Computed values

- ordered Sr₀.₅Ca₀.₅B₂C₂ (space group #125): HSE12 calculated energy band gap 1.15 eV
- intermetallic IrPtCuAl₆ (space group #99): MACE-MPA-0 (machine-learned potential) elastic stiffness constant C44 47.92 GPa, polycrystalline Poisson's ratio ν (Hill average) 0.322, aggregate compressional wave velocity VP 5.401 km/s, shear sound speed (polycrystalline) 2.769 km/s, Debye temperature from elastic constants 358.5 K
- mercury chloride (HgCl₂) (space group #62), +4.5% biaxial strain in the (100) plane: HSE06+D3 (remark: doubtful: two programs disagree under rev-vdW-DF2) lattice parameter b 6.453 Å; vs experiment: HgCl2 (Pnma): a = 12.776, b = 5.986, c = 4.333 Å (on the paper's own axes)
- Ga₅BN₅P (space group #8): HSE06 calculated direct gap Eg,dir 0.832 eV
- intermetallic Ca₂Co₂Cu (space group #71): SevenNet-l3i5 (machine-learned potential) (remark: doubtful: it relaxed to a cell whose proportions differ from the given one's by over 8%; without LO-TO splitting) highest optical phonon frequency at Γ 237 cm-1
- C₄H₈CuN₂O₄ (space group #14): rVV10 (remark: doubtful) electron effective mass 4.23 m₀
- Al6BAs7 (space group R3m), +2.25% biaxial strain in the (0001) plane: PET-OMat-S (machine-learned potential) average volume per atom 23.0 Å³ per atom
- strontium titanium oxide (SrTiO₃) (space group #38), on the lattice of BaTiO3: AM05 calculated direct gap Eg,dir 2.878 eV; vs experiment: unstrained SrTiO3 (Pm-3m): smallest direct gap = 3.85 eV (spectroscopic ellipsometry at room temperature)
- intermetallic V₅MnFe₄ (space group #123): SevenNet-l3i5 (machine-learned potential) average volume per atom 12.0 Å³ per atom
- tungsten germanide (W₇Ge) (space group #139): SOGGA11 density of states N(E) averaged over approximately EF ± 0.2 eV 0.533 states/eV per atom
- C₁₀H₆S₂ (space group #2): r²SCAN calculated direct gap Eg,dir 2.614 eV
- Fe₃GeO₄ (space group #121): HSE06 (remark: not the ground state) calculated energy band gap 0.00 eV
- Lu₅Sb₃S (space group #193): PET-OMAD-S (machine-learned potential) softest optical mode frequency at q = 0 (negative if unstable) 41.05 cm-1
- copper iron sulfide (CuFeS₂) (space group #82), +3% uniaxial strain along [001]: r²SCAN highest spin moment of any atom 3.265 Bohr magnetons; vs experiment: unstrained CuFeS2 (I-42d): ordered moment = 3.85 μB (for Fe)
- intermetallic CoPt₂Cu₃ (space group #47): SevenNet-l3i5 (machine-learned potential) K0 190 GPa
- CClN (space group #44): HSE06+D3 average volume per atom 22.9 Å³ per atom; vs experiment: CClN (Pmmn): volume = 21.63 Å³/atom (diffraction)
- intermetallic TaMoIrRh (space group #47): LDA density of states N(E) averaged over approximately EF ± 0.2 eV 0.759 states/eV per atom
- Rb₂H₄AsPO₈ (space group #5): r²SCAN electron effective mass 0.59 m₀
- CaC₄O₄ (space group #141): LDA calculated direct gap Eg,dir 3.904 eV
- intermetallic CoSn₄ (space group #125), +0.5% biaxial strain in the (001) plane: GGA-PBEsol average volume per atom 21.8 Å³ per atom
- lutetium copper oxide (Lu₃CuO₆) (space group #2): PBEsol+DMFT highest long-lived on-site d-electron moment in the paramagnetic (PM) phase 0.000 Bohr magnetons, largest instantaneous d-electron local moment 0.813 Bohr magnetons
- Lu (space group P63/mmc): r²SCAN average volume per atom 29.0 Å³ per atom; vs experiment: volume = 29.50 Å³/atom (diffraction)
- ordered Y₂Co₂In₀.₅Ga₀.₅ (space group #5), spins ferromagnetic: HSE06 magnetization M 0.57 μB/atom
- copper zinc oxide (CuZnO₂) (space group #156): GGA-PBEsol average volume per atom 11.5 Å³ per atom